{"formula": "intermetallic YMgIr", "sg": "P-62m", "xc": "r2SCAN", "atomic volume [A^3/atom]": 20.4}
{"formula": "Mg3Al2SnTe8", "sg": "P-4", "xc": "r2SCAN+rVV10", "atomic volume [A^3/atom]": 33.3}
{"formula": "Tl7CaCd12Te8F17", "sg": "Imm2", "xc": "r2SCAN+rVV10", "atomic volume [A^3/atom]": 23.0}
{"formula": "ZnMnO2", "sg": "Pmc21", "xc": "r2SCAN", "atomic volume [A^3/atom]": 12.4}
{"formula": "LuTc2SiC", "sg": "Cmcm", "xc": "r2SCAN", "atomic volume [A^3/atom]": 13.8}
{"formula": "magnesium tantalum nitride (MgTa4N3)", "sg": "P-3", "xc": "r2SCAN", "atomic volume [A^3/atom]": 12.5}
{"formula": "Ca4BiSb3", "sg": "P3m1", "xc": "r2SCAN", "atomic volume [A^3/atom]": 32.8}
{"formula": "ordered ZnTe0.125Se0.875", "sg": "F-43m", "xc": "r2SCAN", "atomic volume [A^3/atom]": 23.4}
{"formula": "intermetallic Zr2Ta2NbAl15", "sg": "P4/mmm", "xc": "PBEsol", "atomic volume [A^3/atom]": 16.2}
{"formula": "intermetallic CoNi", "sg": "Pmma", "xc": "r2SCAN", "atomic volume [A^3/atom]": 10.6}
{"formula": "lithium gallium vanadium nitride (LiGa2VN4)", "sg": "Pmn2_1", "xc": "PBEsol", "atomic volume [A^3/atom]": 11.2}
{"formula": "titanium tin nitride (Ti6SnN3)", "sg": "P6_3/mmc", "xc": "r2SCAN", "atomic volume [A^3/atom]": 13.2}
{"formula": "bismuth rhenium oxide (Bi2Re2O9)", "sg": "I4/mmm", "xc": "r2SCAN", "atomic volume [A^3/atom]": 13.1}
{"formula": "TeO3", "sg": "Fd-3m", "xc": "r2SCAN+rVV10", "atomic volume [A^3/atom]": 15.6, "lab value": "TeO3 (R-3c): volume 11.35 Å³/atom (diffraction)"}
{"formula": "BeB12N2", "sg": "C2/c", "xc": "r2SCAN+rVV10", "atomic volume [A^3/atom]": 7.1}